Simulation summary

ordered MgGe0.5Si0.5O3 (#146), Ga replacing Si, 1/4 substitution by PBE -> a-axis lattice constant 4.941 Å, cell length c 13.87 Å, mean dopant–neighbour distance over the 6 closest atoms 1.995 Å, relative change in mean atomic volume 2.143 %
(0001)-oriented C40 CrSi2 surface, 4.2 Å thick film by r2SCAN -> average distance from each atom to its closest neighbor 2.445 Å, film thickness (nucleus to nucleus) 2.280 Å, minimum nearest-neighbour distance 2.445 Å
ordered PtPdSe3Te0.5S0.5 (#1) by r2SCAN -> CBM effective mass 0.42 m₀
ordered Sn0.5Si0.5C (#186), Bi replacing Sn, 25% Bi substitution by PBE -> total spin moment per cell 1 Bohr magnetons, largest single-site spin moment (m_max) 0.372 Bohr magnetons
(10-10)-oriented BaTl2 surface (#194), 4.5 Å thick film by LDA -> work function Φ 3.01 eV
NbMoC2 (Pmm2) by r2SCAN -> a-axis lattice constant 2.846 Å, lattice parameter b 2.984 Å, cell length c 5.162 Å
(0001)-oriented hcp Ni surface (#194), 15.9 Å thick film by WC -> computed VBM–CBM gap 0.00 eV [expt.: bulk Ni (phase not stated): band gap 0 eV (a metal, no gap)]
TiMoW2Ge8 (#6) by PBE+rVV10L (remark: doubtful: it includes the strain energy of another functional's geometry) -> mixing energy relative to TiMo3Ge8 and TiW3Ge8 in the Pm structure -0.683 meV/atom
GeSb2Se4 (#160) by HSE06 (remark: doubtful: the step to a band edge, which was taken from another method's bands, may not hold here) -> computed minimum direct band gap 0.341 eV
ordered Rb0.5Na0.5HO (#6), F replacing O (5-fold site), ε_biaxial = +1%, strain plane (001) in the ordered-cell basis, F doping level 12.5% by PBE+D3(BJ) (remark: doubtful) -> total spin moment per cell 0.000 Bohr magnetons, largest single-site spin moment (m_max) 0.000 Bohr magnetons
HfSn5C6 (#157) by PBEsol -> computed VBM–CBM gap 2.10 eV
(11-20)-oriented GeS surface (#160), 7.5 Å thick film by PBE -> EA 3.90 eV [expt.: GeS (Pnma): electron affinity 4.11 eV (photoemission ionisation energy minus band gap)]
(010)-oriented PdSe2 surface (#205), 12.5 Å thick film by PBEsol -> N(E) within ~0.2 eV of EF 0.459 states/eV per atom
(010)-oriented Pt4InSb surface (#12), 4.0 Å thick film by r2SCAN (remark: doubtful: it includes the strain energy of another functional's geometry) -> surface formation energy 1.46 J m-2
HfSn3S8 (R-3m), P substituting for S (next to 3 Sn), 1 in 32 by PBE -> total spin moment per cell 1 Bohr magnetons, largest single-site spin moment (m_max) 0.332 Bohr magnetons
FeOCl (P2/c), Se substituting for Cl, 1 in 12 by r2SCAN+rVV10 -> total spin moment per cell 1 Bohr magnetons, largest single-site spin moment (m_max) 3.748 Bohr magnetons